Within HSE06+D3, ordered Sr0.5Ca0.5SeS [F222] is found to have a formation energy of -1.6 eV per atom.
Within DFT-r2SCAN, Li2BeH4 (lithium tetrahydridoberyllate) [Fd-3m] is found to have a volume of 7 Å³ per atom. As measured, Li2BeH4 (P21/c) has a volume of 8.76 Å³/atom (293 K, diffraction).
BiCl6SrTl [P3] was studied in r²SCAN+rVV10, where its formation energy equals -1.8 eV per atom.
ScOI (scandium oxyiodide) [C2/m] was studied in r²SCAN, of the electrons alone, at long wavelengths, where its birefringence equals 0.227 and its refractive index equals 2.180.
Br2Cl2Se [I-42m] (gap: HSE06, wavelength: 589, thickness: 500) was studied in r²SCAN with spin-orbit coupling, by independent particles and with the shift to HSE06's gap, at 589 nm, where its refractive index at 589 nm, if that lies below the direct gap with spin-orbit coupling equals 2.50 and its birefringence at 589 nm, if that lies below the direct gap with spin-orbit coupling equals 0.212.
Within DFT-PBE, ScBeZn [Imma] is found to have a calculated band gap of 0.0 eV.
Within r²SCAN+rVV10, TlInSe2 (thallium indium selenide) [R-3m] is found to have a density of 7.42 g/cm³, an energy above competing phases of 16 meV/atom and a cohesive energy of 3.25 eV/atom. In experiments on TlInSe2 (tetragonal, I4/mcm), the density is 7.18 g/cm³ (single crystal, 293 K).
Within DFT-HSE06, elpasolite Rb2NaYF6 [Fm-3m] is found to have a volume of 18 Å³ per atom. Experiment gives it a volume of 17.59 Å³/atom (diffraction).
Within DFT-r2SCAN, SrMg2In2N4 [Cm] is found to have an electronic permittivity of 6.42, a lowest optical vibration of 78 cm⁻¹, a highest vibration at Γ, with the longitudinal shift of 694 cm⁻¹ and a frequency of Sr in step with its own copies of 119 cm⁻¹.
KLiBe2F6 [I41/a] was studied in r²SCAN+rVV10, where its net magnetic moment equals 0.0 μB per atom.
Within DFT-HSE06, Cl2Hg3Se2 [I2_13] is found to have a calculated band gap of 2.9 eV. Experiment gives it a band gap of 3.2 eV.
Mg3P2 (trimagnesium diphosphide) [R-3c] was studied in GW (G0W0@r²SCAN), where its calculated band gap equals 2.4 eV. Measurements on Mg3P2 (Ia-3) find a band gap of 1.6 eV (approximate value).
B2Cd3Li2S7 [P1] was studied in DFT-r2SCAN, where its formation energy equals -0.8 eV per atom.
AlB2Co2 [Cmmm] (NM calculation) was studied in DFT-r2SCAN, where its formation energy equals -0.2 eV per atom.
Within DFT-r2SCAN, RbH [Pm-3m] is found to have a volume of 23 Å³ per atom. In the lab, RbH (Fm-3m) shows a volume of 27.50 Å³/atom (diffraction).
Within r²SCAN+rVV10, Na3ScF6 (sodium hexafluoroscandate) [Fm-3m] is found to have a volume of 14 Å³ per atom. Experiment gives Na3ScF6 (P21/c) a volume of 13.20 Å³/atom (diffraction).